Simulation summary

Calculations on rock-salt GeTe (carriers: holes) with hybrid DFT (HSE06) yield a non-SOC HSE06 hole mass mh along the lowest-mass direction of 0.04 m_0, a HSE06 hole effective mass along the heaviest direction without SOC of 0.04 m_0, an assured hole density-of-states effective mass (HSE06, without SOC) of 0.16 m_0, a p-type Fermi surface complexity factor calculated with HSE06 neglecting spin–orbit interaction of 8.8, an assured Nv*K* for holes (HSE06, no SOC) of 8.7 and a minimum vertical VB1–VB2 splitting near the valence band edge (HSE06, no SOC) of 1.22 eV.
With r2SCAN+rVV10, we obtain for CsCuZrSe3 (space group #63) a maximum phonon frequency ω_max at the Gamma point (no NAC) of 232 cm^-1, a frequency of the most intense IR-active mode of 98 cm^-1, a fraction of the total IR intensity in the strongest line of 41 %, an integrated intensity of the strongest infrared band of 1022 km/mol per formula unit and a ΣI_IR/V (all modes) of 15.90 km/mol per Å³.
With DFT (r2SCAN), we obtain for MgB2O4 (space group #82) a ΔEf of -2.71 eV/atom.
With r2SCAN+rVV10, we obtain for a (1 0 0)-oriented surface of TlInGaI3 (space group #11) an E_surf of 0.24 J/m^2.
Calculations on NiFeF4 (space group Cmmm) with r2SCAN+U yield a calculated band gap of 2.36 eV.
With Ziman's formula (on r2SCAN's electron-phonon coupling, with PBEsol's spin-orbit correction), we obtain for Hf3BeBN2 (space group #160) (spin-orbit: if heavy) a d ln ρe-ph/dT at T = 300 K (r2SCAN, SOC-corrected where applicable) of 0.447 % per K.
With HSE06, on the structure from r2SCAN+U, we obtain for CoNb2O6 (space group #136) an electronic contribution to the dielectric constant of 5.50.
Calculations on Be2GeO4 (space group #62) with r2SCAN, Reuss's bound at 300 K yield a r2SCAN Reuss-averaged bulk modulus at 300 K of 117.1 GPa.
Calculations on SiSeS (space group #88) with DFT (r2SCAN) yield a ΔEf of -0.62 eV/atom.
Calculations on Co2(TeO3)F2 (space group Pnma) with hybrid DFT (HSE06) yield a phonon mean free path at 50% cumulative lattice thermal conductivity at 300 K (BTE, HSE06) of 21.3 nm and a fraction of the scattering of heat-carrying phonons arising from four-phonon (4ph) processes in an HSE06 Boltzmann transport calculation at 300 K of 5.7 %.
Calculations on Mo4SiO8 (space group #216) with r2SCANh yield a ΔEf of -1.98 eV/atom.
With DFT (r2SCAN), we obtain for the (110) surface of NaBaMgGeN3 (space group C2/m) an ionization potential (IP) of 2.54 eV.
Calculations on the (20-1) surface of GeSb (space group C2/m) with r2SCAN+rVV10 yield an E_surf of 0.19 J/m^2.
Calculations on TaNiPt2 (space group #139) with DFT (r2SCAN) yield a D_calc of 18.06 g/cc, an energy above the lowest-energy combination of other phases of 12 meV/atom, a crystal binding energy relative to isolated atoms of 6.68 eV/atom and an electronic density of states at the Fermi level N(EF) of 0.39 per eV per atom.
Calculations on MgNi2Mn3O8 (space group #20) (temperature: 300) with Boltzmann equation in PET-OMat, on a structure that the potential relaxed and DFT didn't yield a directionally averaged lattice contribution to the thermal conductivity at 300 K (MLFF + BTE) of 15.85 W/(m K), a maximum directional lattice thermal conductivity κ_lat at T = 300 K (BTE with MLIP force constants) of 17.28 W/(m K), a lowest directional lattice thermal conductivity at 300 K from the Boltzmann transport equation with a machine-learning interatomic potential of 14.50 W/(m K), a ratio of maximum to minimum directional lattice thermal conductivity at 300 K from the Boltzmann transport equation with a machine learning interatomic potential of 1.19, an isotopically pure mean κL at 300 K (MLIP, BTE) of 15.97 W/(m K) and a phonon ⟨Γ/ω⟩ at 300 K (MLIP, BTE) of 0.97 %.
With Meep, on PBEsol, we obtain for NaLaAl4Si4 (space group #164) (gap: HSE06, wavelength: 365, period: 100, width: 30, height: 150) a wire-grid extinction ratio (ER) at λ = 365 nm of 43.1 dB and an optical transmission through the wire-grid polarizer (WGP) at 365 nm of 63 %.
With r2SCAN+rVV10, for the best-conducting or the mean polarisation, we obtain for Ba3ScTe5 (space group #193) a photon energy for an interband contribution of 1 to the imaginary permittivity (light polarized along the best-conducting direction or polarization-averaged) of 0.38 eV and a ħω_p of the lowest plasmon (most conductive polarisation or polarisation average) of 1.62 eV.
With DFT (r2SCAN), we obtain for RuSb2O6 (space group #136) (remark: the magnetic order is undecided) a net magnetization of 0.02 μB/atom.
Calculations on BN (space group F-43m) with r2SCAN+rVV10 yield a mean atomic volume of 5.9 A^3/atom. In the lab, it shows a volume of 5.91 Å³/atom (diffraction).
With DFT (r2SCAN), we obtain for the (211) surface of Sr2OBr2 (space group Ibam) an E_surf of 0.40 J/m^2.
With r2SCAN+rVV10, from the optical spectrum, we obtain for Tm5S7 (space group #12) a Drude plasma frequency of 2.58 eV.
With DFT (r2SCAN), we obtain for AgGeSbSe3 (space group #14) a bulk modulus B of 19 GPa.
Calculations on SrCoSiH (space group #129) with DFT (r2SCAN) yield a net magnetization of 0.00 μB/atom.
With DFT (r2SCAN), we obtain for the (010) surface of ZnAl3As3S (space group Pmn21) an E_surf of 0.56 J/m^2.